formula	symmetry	case	method	remark	result	experiment
KAl(CO3)(OH)2	Cmcm	electrons	r2SCAN+SOC	-	maximum PF/τ at room temperature with a Seebeck coefficient of at least 100 μV/K in magnitude 3.2 ×10¹⁰ W/(m K² s); maximum PF/τ at 600 K with a Seebeck coefficient of at least 100 μV/K in magnitude 12 ×10¹⁰ W/(m K² s)	-
chalcopyrite SnZnN$_2$	-	at 300 K	r²SCAN	-	frequency at 50% cumulative lattice thermal conductivity for 100 nm grains 113 cm⁻¹; frequency at 90% cumulative lattice thermal conductivity for 100 nm grains 193 cm⁻¹	-
NpBr3	P63/m	-	r2SCAN+rVV10 and HSE06	-	static k value 9.7	-
Ag2TeSeS2	Cc	-	r2SCAN+rVV10 and r2SCAN	-	frequency of the strongest IR mode 302 cm⁻¹; band strength A of the most intense IR absorption 406 km/mol; IR intensity summed over all modes 1316 km/mol; highest LO frequency of the IR-active modes 353 cm⁻¹	-
LiCaN	Pnma	-	r²SCAN	-	enthalpy of formation -0.78 eV atom⁻¹	formation enthalpy -0.749 eV/atom (powder, high-temperature oxide melt drop solution calorimetry)
BiSbTe	Pnma	-	r2SCAN+rVV10	-	Bi-projected ⟨ω$_{ph}$⟩ 68 cm⁻¹; Sb-projected ⟨ω$_{ph}$⟩ 106 cm⁻¹; Te-projected ⟨ω$_{ph}$⟩ 87 cm⁻¹	-
EuIr2P2	No. 154	at 300 K	r²SCAN	-	lattice thermal conductivity κ$_L$ of an individual 100 nm crystallite along the a axis 2.6 W/(m·K); phonon thermal conductivity in the b direction inside one 100 nm grain 2.6 W/(m·K); lattice thermal conductivity along the c axis within a single 100 nm grain 4.8 W/(m·K)	-
tetragonal BeHgS$_2$	I-42d, no. 122	holes	HSE06+SOC	-	Seebeck coefficient α for a doping density of 1e+18/cm³ at 600 K 687 μV K⁻¹; Seebeck coefficient α for a doping density of 1e+19/cm³ at 600 K 490 μV K⁻¹; Seebeck coefficient α for a doping density of 1e+20/cm³ at 600 K 300 μV K⁻¹; Seebeck coefficient α for a doping density of 1e+21/cm³ at 600 K 141 μV K⁻¹	-
monoclinic FeNiS$_4$	P2$_1$/c, no. 14	at 600 K	r²SCAN	-	lattice thermal conductivity κ$_L$ 8.2 W/(m·K); lattice thermal conductivity κ$_l$ in the absence of isotopic disorder 8.4 W/(m·K); κ$_L$ at 100 nm grain size 6.3 W/(m·K); phonon thermal diffusivity 2.9 mm²/s; isochoric heat capacity Cv 2.80 MJ/(m³ K); heat-capacity-weighted anharmonic linewidth (% of frequency) 1.3	-
monoclinic ZrK$_2$F$_6$	C2/c, no. 15	-	r²SCAN	-	mean atomic volume 14.4 Å³ per atom	volume 14.49 Å³/atom (295 K, diffraction)
rhombohedral ZnC$_2$S$_2$O$_6$F$_6$	R-3, no. 148	electron carriers	r2SCAN+SOC	-	max. power factor/τ (T = 300 K) 5.1 ×10¹⁰ W/(m K² s); max. power factor/τ (T = 600 K) 8.0 ×10¹⁰ W/(m K² s); max. power factor/τ (T = 900 K) 8.1 ×10¹⁰ W/(m K² s)	-
orthorhombic LiSiB$_6$	Cmce, no. 64	-	r²SCAN	-	vibrational free energy F$_{vib}$ at T = 50 K 113 meV atom⁻¹; vibrational free energy F$_{vib}$ at T = 100 K 113 meV atom⁻¹; vibrational free energy F$_{vib}$ at T = 200 K 111 meV atom⁻¹; vibrational free energy F$_{vib}$ at T = 298 K 105 meV atom⁻¹; vibrational free energy F$_{vib}$ at T = 600 K 59 meV atom⁻¹; vibrational free energy F$_{vib}$ at T = 1000 K -50 meV atom⁻¹	-
monoclinic La$_2$CaB$_{10}$O$_{19}$	C2, no. 5	-	r²SCAN	-	refractive index for light polarized at θ = 49° from z and φ = 180° from x 1.701; refractive index for light polarized along the b axis 1.701; refractive index for light polarized at θ = 41° from z and φ = 0° from x 1.759	-
trigonal InYTeO$_6$	P-31c, no. 163	at 600 K	r²SCAN	-	lattice thermal conductivity κ$_L$ in the a direction 4.9 W/(m·K); phonon thermal conductivity along b 4.9 W/(m·K); c-axis phonon thermal conductivity k$_{ph}$ 3.6 W/(m·K)	-
Sr3TeS2	P-3m1	holes	r2SCAN+SOC	-	Seebeck coefficient α for a doping density of 1e+18/cm³ at room temperature 466 μV K⁻¹; Seebeck coefficient α for a doping density of 1e+19/cm³ at room temperature 272 μV K⁻¹; Seebeck coefficient α for a doping density of 1e+20/cm³ at room temperature 104 μV K⁻¹; Seebeck coefficient α for a doping density of 1e+21/cm³ at room temperature 21 μV K⁻¹	-
rhombohedral HgAsP	R3m, no. 160	-	r2SCAN+rVV10	-	rms thermal displacement of Hg atoms parallel to c at 298 K 0.217 angstrom; rms vibrational amplitude of mercury in a direction perpendicular to c at 298 K 0.280 angstrom; rms thermal displacement of As atoms parallel to c at 298 K 0.178 angstrom; rms vibrational amplitude of arsenic in a direction perpendicular to c at 298 K 0.101 angstrom; rms thermal displacement of P atoms parallel to c at 298 K 0.179 angstrom; rms vibrational amplitude of phosphorus in a direction perpendicular to c at 298 K 0.102 angstrom	-
21R-SiC	R3m, no. 160	at 300 K	r²SCAN	-	lattice thermal conductivity κ$_L$ in the a direction 410 W/(m·K); phonon thermal conductivity along b 410 W/(m·K); c-axis phonon thermal conductivity k$_{ph}$ 280 W/(m·K)	SiC (4H, P63mc): thermal conductivity 345 W/(m K) (single crystal, along c, 300 K, semi-insulating); SiC (hexagonal α, P63mc): thermal conductivity 490 W/(m K) (single crystal, in the basal plane, 298 K)
orthorhombic Ca$_3$Si$_2$O$_7$	Ima2, no. 46	electron carriers	HSE06+SOC	-	Seebeck coefficient α for a doping density of 1e+18/cm³ at 600 K -495 μV K⁻¹; Seebeck coefficient α for a doping density of 1e+19/cm³ at 600 K -299 μV K⁻¹; Seebeck coefficient α for a doping density of 1e+20/cm³ at 600 K -125 μV K⁻¹	-
trigonal ordered Ba$_{0.5}$Ca$_{0.5}$Fe$_2$O$_4$	P-31m, no. 162	-	r2SCAN+U	without LO-TO splitting	highest phonon wavenumber at q = 0 (without LO–TO splitting) 804 cm⁻¹	-
Hf7ZrO16	P-1	holes	HSE	-	Seebeck coefficient α for a doping density of 1e+18/cm³ at 600 K 738 μV K⁻¹; Seebeck coefficient α for a doping density of 1e+19/cm³ at 600 K 540 μV K⁻¹; Seebeck coefficient α for a doping density of 1e+20/cm³ at 600 K 342 μV K⁻¹; Seebeck coefficient α for a doping density of 1e+21/cm³ at 600 K 144 μV K⁻¹	-
CsGeB3O7	Pna21	-	r²SCAN	without LO-TO splitting	highest phonon wavenumber at q = 0 (without LO–TO splitting) 1499 cm⁻¹	-
tetragonal BaTe$_3$	P-42$_1$m, no. 113	at 300 K	r2SCAN+rVV10	-	wavenumber below which vibrational modes carry 50% of the heat current 32 cm⁻¹; wavenumber below which vibrational modes carry 90% of the heat current 76 cm⁻¹	-
orthorhombic HgOHF	P2$_1$2$_1$2$_1$, no. 19	-	r²SCAN	-	vibrational free energy F$_{vib}$ at T = 50 K 109 meV atom⁻¹; vibrational free energy F$_{vib}$ at T = 100 K 105 meV atom⁻¹; vibrational free energy F$_{vib}$ at T = 200 K 90 meV atom⁻¹; vibrational free energy F$_{vib}$ at T = 298 K 67 meV atom⁻¹; vibrational free energy F$_{vib}$ at T = 600 K -34 meV atom⁻¹; vibrational free energy F$_{vib}$ at T = 1000 K -218 meV atom⁻¹	-
monoclinic PtGe$_2$Te$_2$S$_2$	C2/m, no. 12	-	r2SCAN+rVV10	-	Pt-projected ⟨ω$_{ph}$⟩ 135 cm⁻¹; Ge-projected ⟨ω$_{ph}$⟩ 177 cm⁻¹; Te-projected ⟨ω$_{ph}$⟩ 133 cm⁻¹; S-projected ⟨ω$_{ph}$⟩ 212 cm⁻¹	-
triclinic SeS	P1, no. 1	holes	HSE06+SOC	-	Seebeck coefficient α for a doping density of 1e+18/cm³ at 900 K 704 μV K⁻¹; Seebeck coefficient α for a doping density of 1e+19/cm³ at 900 K 505 μV K⁻¹; Seebeck coefficient α for a doping density of 1e+20/cm³ at 900 K 309 μV K⁻¹; Seebeck coefficient α for a doping density of 1e+21/cm³ at 900 K 127 μV K⁻¹	-
orthorhombic BeSiN$_2$	Pna2$_1$, no. 33	holes	PBEsol on HSE06 bands	Along at least one direction, the mobility isn't converged	μ$_{drift}$ (∥ a, 300 K) 45 cm2/V·s; 300 K charge-carrier drift mobility parallel to the b-axis 56 cm2/V·s; drift mobility along the c axis at room temperature 130 cm2/V·s	-
monoclinic Mo$_2$Ba$_3$O$_8$	C2, no. 5	-	r2SCAN+U	-	energy above the convex hull 73 meV atom⁻¹; ρ$_{calc}$ 5.53 g/cm3	-
CuPSe4	C2/c	electrons	HSE06+SOC	-	max. power factor/τ (T = 300 K) 18 ×10¹⁰ W/(m K² s); max. power factor/τ (T = 600 K) 36 ×10¹⁰ W/(m K² s); max. power factor/τ (T = 900 K) 46 ×10¹⁰ W/(m K² s)	-
Zr3ZnO	Cmcm	-	r²SCAN	-	ρ$_a$(300 K) 28 μΩ·cm; b-axis resistivity at room temperature 160 μΩ·cm; electrical resistivity along the c axis at room temperature 80 μΩ·cm	-
BeAg2GeS4	I-4	electrons as charge carriers	r2SCAN+SOC	-	maximum PF/τ at room temperature with a Seebeck coefficient of at least 100 μV/K in magnitude 2.0 ×10¹⁰ W/(m K² s)	-
cubic TaFeBa$_2$O$_6$	Fm-3m, no. 225	-	r2SCAN+U and HSE06	-	frequency of the strongest IR mode 184 cm⁻¹; band strength A of the most intense IR absorption 10343 km/mol; IR intensity summed over all modes 13755 km/mol; highest LO frequency of the IR-active modes 685 cm⁻¹	-
Zr4GaC2	Cmcm	-	r²SCAN	-	square root of the per-axis mean-square displacement (MSD) of Zr at 298 K 0.060 angstrom; square root of the per-axis mean-square displacement (MSD) of Ga at 298 K 0.074 angstrom; square root of the per-axis mean-square displacement (MSD) of C at 298 K 0.068 angstrom	-